With DFT-PBEsol, we obtain for NaGe3 in Pm-3m, cubic a volume of 18.9 Å³/atom.
With SevenNet-l3i5 (machine-learned potential), we obtain for Sc3Y2BN6 in P3m1, trigonal (remark: without LO-TO splitting) a top optical phonon of 657 cm-1.
With DFT-PBE, we obtain for zinc-blende ZnS in F-43m an energy of formation of -0.82 eV/atom. Experiment gives it a formation enthalpy of -205.98 kJ/mol (sphalerite, 298.15 K).
Calculations on Mg3ZnS3Se in Pmm2 with PW91 yield a theoretical band gap of 2.65 eV.
Calculations on Al3CuAg in P3m1, trigonal ((0001) biaxial strain, ε = -2.4%) with DFT-PBEsol yield a volume of 15.6 Å³/atom.
Calculations on InCu2BiSb2 in R3m with PET-OMat-S (machine-learned potential) yield a shear modulus (Hill average) of 10.64 GPa, a Young's modulus (Hill average) of 29.96 GPa, an elastic constant C11 of 76.00 GPa, an elastic constant C12 of 46.67 GPa, an elastic constant C13 of 43.90 GPa and an elastic constant C33 of 68.32 GPa.
Calculations on cubic BAs with LAK yield a bulk modulus of 136 GPa. Experimentally, it has a bulk modulus of 148 GPa (cubic).
Calculations on YTaO4 in P-4m2 with MS2 (remark: doubtful: it includes the strain energy of another functional's geometry) yield an energy of formation of -3.21 eV/atom. In experiments on YTaO4 (M' monoclinic, P2/c), the formation enthalpy is -3.571 eV/atom (powder, 298 K, oxide melt solution calorimetry with literature oxide enthalpies).
With PBE+D3(BJ), we obtain for MoHfS3Te in P3m1, trigonal a resistivity times mean free path, ρλ (along c) of 1149 10⁻¹⁶ Ω m².
With r2SCAN+rVV10, we obtain for AlGaNAs in R3m, rhombohedral an energy of formation of -0.16 eV/atom.
Calculations on SnGe5C2 in P3m1 with r2SCAN+rVV10 yield an energy of formation of 1.09 eV/atom.
With r2SCAN+D3(BJ)-ATM, we obtain for MoTaS3Te in P3m1, trigonal a density of states within about 0.2 eV of the Fermi level of 0.418 states/eV per atom.
Calculations on Al2In5P2As5 in R3m, rhombohedral (+1% uniaxial deformation along [0001]) with MACE-MPA-0 (machine-learned potential) yield an energy relative to the unstrained cell of 0.776 meV/atom and a uniaxial stress, positive in tension of 0.924 GPa.
Calculations on Fe3CoPtNi in P4mm (+0.5% biaxial strain in the (001) plane) with DFT-PBEsol yield a lattice constant a of 2.654 Å, a lattice constant c of 10.06 Å, a density of 11.26 g/cm³, a mean distance to the nearest neighbour of 2.474 Å, a shortest distance from Ni to its first shell of neighbours of 2.464 Å and a longest distance from Ni to its first shell of neighbours of 2.654 Å.
Calculations on ZrHfI8 in P2, monoclinic with PBE+D3(BJ) yield a theoretical smallest direct gap of 1.871 eV.
With DFT-PBEsol, we obtain for a two-dimensional structure of AsSbSTe2 an electron affinity of 4.34 eV.
Calculations on Al3GaB2N6 in P3m1, trigonal with DFT (LDA) yield a hole mass (harmonic mean over directions) of 0.714 m_e.
With SevenNet-l3i5 (machine-learned potential), we obtain for SnBi2CaO6 in R-3, rhombohedral a shear modulus (Hill average) of 41.42 GPa, a Young's modulus (Hill average) of 104.4 GPa, an elastic constant C11 of 145.9 GPa, an elastic constant C12 of 66.19 GPa, an elastic constant C13 of 29.65 GPa and an elastic constant C33 of 122.1 GPa.
Calculations on Sn4Ge3Si3 in Imm2, orthorhombic (-1.5% uniaxial deformation along [001]) with DFT-PBEsol yield a theoretical band gap of 0.00 eV.
Calculations on orthorhombic NaOH ((001) biaxial strain, ε = +3%) with DFT-PBEsol yield a mean electron mass of 0.47 m_e.
Calculations on VNb4TaN6 in P-6, hexagonal with DFT-r2SCAN yield a density of states within about 0.4 eV of the Fermi level of 0.196 states/eV per atom.
With DFT-PBEsol, we obtain for In3Ag6Au5 in P3m1, trigonal (ε_biax = -2.25% in the (0001) plane, all other strains zero) a mean distance to the nearest neighbour of 2.852 Å, a shortest distance from Ag to its first shell of neighbours of 2.809 Å and a longest distance from Ag to its first shell of neighbours of 2.935 Å.
With DFT-r2SCAN, we obtain for TlAs in Pm-3m, cubic a density of states within about 0.2 eV of the Fermi level of 0.628 states/eV per atom.
Calculations on GaAlB2N4 in Amm2, orthorhombic (-2% uniaxial deformation along [001]) with DFT-PBEsol yield a lattice constant a of 2.823 Å, a lattice constant b of 5.639 Å, a lattice constant c of 8.186 Å, a density of 4.444 g/cm³, a mean distance to the nearest neighbour of 1.689 Å and a shortest distance from Al to its first shell of neighbours of 1.841 Å.
With SevenNet-l3i5 (machine-learned potential), we obtain for CuNiCo in Imm2, orthorhombic ((100) biaxial strain, ε = +1.5%) an energy relative to the unstrained cell of 6.452 meV/atom and a mean in-plane stress, positive in tension of 6.217 GPa.
With PBE+D4, we obtain for Ga2SeS in P-6m2, hexagonal (ordering with P-6m2 symmetry, 0% of pairs unlike) (remark: doubtful: it includes the strain energy of another functional's geometry) an energy of formation of -0.66 eV/atom.
With DFT-PBEsol, we obtain for WSnO5 in Pm, monoclinic (+2.4% uniaxial deformation along [001]) a longest distance from O to its first shell of neighbours of 2.147 Å and a mean transverse strain of -0.254 %.
Calculations on In3GaTeSe3 in P3m1 (+1% uniaxial strain along [0001]) with PBE+D3(BJ) yield a hole mass (harmonic mean over directions) of 0.130 m_e, an energy relative to the unstrained cell of 0.271 meV/atom and a uniaxial stress, positive in tension of 0.318 GPa.
Calculations on Hf2Co3Pt3B2 in P4mm (on the lattice of Hf2Rh3Pt3B2) with DFT-r2SCAN yield a net moment of 0.40 μB/atom.
With DFT-PBE, we obtain for full-Heusler MnCo2Si (same cell size and shape as Co2MnGa) a density of states within about 0.2 eV of the Fermi level of 0.314 states/eV per atom, a mean Fermi velocity of 5.040 10⁵ m/s, a spin polarisation near the Fermi level of 99.88 % and a largest spin moment on one atom of 2.916 μB. When unstrained MnCo2Si (L21, Fm-3m) is measured, the ordered moment is 3.6 μB (for Mn).
Calculations on Ga3InN4 in P3m1, trigonal with DFT-PBE yield an energy of formation of -0.23 eV/atom.
Calculations on Mo3W5 in P2, monoclinic with DFT-r2SCAN yield a lattice constant a of 2.739 Å, a lattice constant b of 8.967 Å, a lattice constant c of 5.249 Å, a density of 15.78 g/cm³, a mean distance to the nearest neighbour of 2.739 Å and a β of the conventional cell of 99.94 °.